First-principles data

Formula, Symmetry, Method, Remark, Formation energy [eV per atom], observed
low-temperature tetragonal Pr₂NiO₄, -, PBE+U, -, -2.98, -
rhombohedral CaCu₂ZrSn₂, "R3m, #160", PBE, -, -0.40, -
rhombohedral Pb₂HfTiO₆, "R3m, #160", PBEsol, -, -2.55, -
monoclinic Sm₂Y₆Fe₅C₁₂, "C2/m, #12", PBE, -, -0.19, -
ZrHfInC, P-6m2, r²SCAN, -, -0.87, -
Ga4I7, R-3m, SCAN, doubtful: it includes the strain energy of another functional's geometry, -0.51, -
BaSr2Co3O6, C2, LDA, -, -1.91, -
Li6PAs, P4/mmm, PBE, -, -0.47, -
rhombohedral FePt, "R3̄m, #166", PBE, -, -0.12, FePt (P4/mmm): formation enthalpy = -0.238 eV per atom (give or take 0.02)
trigonal Cd₂SeTe, "P3m1, #156", PBEsol, -, -0.45, -
Ga3B3N4As2, P-6m2, rev-vdW-DF2, -, 1.02, -
monoclinic MoV₃O₈, "C2/m, #12", TPSS, doubtful: it includes the strain energy of another functional's geometry, -2.23, -
Ge2Sc2S5, P-3m1, PBE, doubtful: it includes the strain energy of another functional's geometry, -1.12, -
cubic Cs₂CaZnBr₆, "Fm3̄m, #225", PBE, -, -1.67, -
WTiSe4, P-6m2, rev-vdW-DF2, -, -0.77, -
rhombohedral Zn₂SSe, "R3m, #160", PET-OMAD-S (machine-learned potential), -, -0.74, -
HfZr2NbN4, Cmmm, PBE, doubtful: it includes the strain energy of another functional's geometry, -1.66, -
rhombohedral Zr₂RuNiSi₂, "R3̄m, #166", PBEsol, -, -0.38, -
tetragonal Ca₂PbHf₃O₉, "P4/mmm, #123", MACE-MPA-0 (machine-learned potential), -, -3.17, -
hexagonal YN, "P6̄m2, #187", PET-OMAD-S (machine-learned potential), -, -1.41, "YN (fcc, Fm-3m): formation enthalpy = -71.5 kcal/mol (298 K)"
Zn6SSe5, P3m1, PBEsol, -, -0.69, -
perovskite RbMnF₃, -, LAK, -, -3.20, -
orthorhombic CuIn₅S₄Se₄, "Cmm2, #35", r²SCAN, -, -0.68, -
orthorhombic CdMg₃S₂Te₂, "Cmm2, #35", r²SCAN, -, -1.14, -
trigonal In₄GeTe₇, "P3̄m1, #164", r²SCAN, doubtful: it includes the strain energy of another functional's geometry, -0.31, -
cubic AlB₃P₄, "P4̄3m, #215", MACE-MPA-0 (machine-learned potential), -, -0.23, -
orthorhombic CsFeSnO₄, "Imm2, #44", PBE+U, -, -1.83, -
rhombohedral Li₂TaNbO₆, "R3, #146", vdW-DF, doubtful: it includes the strain energy of another functional's geometry, -2.86, -
trigonal Ti₂SSe₃, "P3m1, #156", r²SCAN, doubtful: it includes the strain energy of another functional's geometry, -1.33, -
monoclinic TaSi₃C₂Ge₂, "Pm, #6", SevenNet-l3i5 (machine-learned potential), -, 0.12, -
orthorhombic TaVSe₅, "Pmn2₁, #31", PBE, -, -0.41, -
trigonal Hg₃SeTe₂, "P3m1, #156", LDA, -, -0.17, -